Simulation summary

Formula & Space group & Functional & Remark & E_form [eV per atom] & observed \\
\hline
B20 AlPt & P2_13, #198 & PBE & doubtful: it includes the strain energy of another functional's geometry & -1.0 & formation enthalpy = -199.9 kJ/mol (quoted from the de Boer and Pretorius compilations) \\